[PBEsol] trigonal BaAg2Se2 (P-3m1, #164): frequency of the lowest Γ-point optical mode (negative values denote imaginary frequencies) = 39.47 cm⁻¹
[rev-vdW-DF2] r-BN, under uniaxial strain of +1% in the [11-20] direction: mean atomic volume = 9.0 Å^3/atom [measured: unstrained BN (F-43m): volume 5.91 Å³/atom (diffraction)]
[SCAN0] Al4PAs3 (Amm2), at 6 GPa: computed band gap = 2.73 eV
[PBEsol] Sn2GeSi7 (Imm2) (remark: without LO-TO splitting): highest Γ-point phonon frequency = 463 cm⁻¹
[PET-OMat-S (machine-learned potential)] Nb3Mo3RuCu (Pmm2) (remark: without LO-TO splitting): highest Γ-point phonon frequency = 306 cm⁻¹
[HISS] Na2BaSrBi2 (P-4m2): computed band gap = 1.37 eV
[PET-OMat-S (machine-learned potential)] cubic Hf6AuSn (Pm-3, #200): bulk modulus B0 = 120 GPa
[r2SCAN] trigonal KLiBe2Bi2 (P-3m1, #164): orientationally averaged effective hole mass (harmonic average) = 0.172 m_0
[PBEsol] rhombohedral TaO (R-3m, #166): mean atomic volume = 10.8 Å^3/atom [measured: TaO (Fm-3m): volume 10.50 Å³/atom (diffraction)]
[PBEsol] rhombohedral ordered Si0.5Ge0.125Sn0.375 (R3m, #160): bulk modulus B0 = 59 GPa
[PBEsol] SrZrSi2O7 (C2): mean atomic volume = 12.9 Å^3/atom [measured: SrZrSi2O7 (P21/c): volume 13.28 Å³/atom (295 K, diffraction)]
[PBEsol] orthorhombic ordered Ti2Mg0.5Cd0.5 (Cmmm, #65): crystal density = 5.102 g/cm^3, average nearest-neighbor distance = 2.777 Å, average distance d_avg from Mg to the 4 nearest atoms = 2.803 Å, average distance d_avg from Cd to the 4 nearest atoms = 2.803 Å
[PBEsol] Mg7In (Fm-3m): bulk modulus B0 = 39 GPa
[PBEsol] orthorhombic ordered MoAs0.5P0.5 (Pmc2_1, #26): Debye temperature from elastic wave velocities = 480.5 K
[r2SCAN] YZn3N3 (P63/mmc): enthalpy of formation = -0.63 eV atom⁻¹
[LDA+SOC] rhombohedral AlBAs2 (R3m, #160), -3% strain along the [1-100] axis, no transverse cell relaxation (remark: doubtful: the gap is so narrow that the bands may be crossed or inverted): computed band gap = 0.04 eV
[r2SCAN] trigonal HfTaSi2C4 (P3m1, #156) (remark: without LO-TO splitting): highest Γ-point phonon frequency = 879 cm⁻¹
[MACE-MPA-0 (machine-learned potential)] monoclinic Cs6B2SO5 (Pm, #6): bulk modulus B0 = 10 GPa
[AM05] monoclinic YCO (C2/m, #12): computed minimum direct energy gap = 2.873 eV
[HSE06] NbIn3 (I4/mmm): enthalpy of formation = -0.02 eV atom⁻¹
[HISS] trigonal ordered WS0.75Se1.25 (P3m1, #156): computed minimum direct energy gap = 1.086 eV
[PET-MAD-S 1.6 (machine-learned potential)] orthorhombic Mg2CdPd3Zn2 (Immm, #71): enthalpy of formation = -0.53 eV atom⁻¹
[HSE06] InAl2PAs2 (P3m1): computed minimum direct energy gap = 1.759 eV
[HSE06] trigonal RbAlAsH (P3m1, #156) (remark: doubtful): orientationally averaged effective hole mass (harmonic average) = 0.351 m_0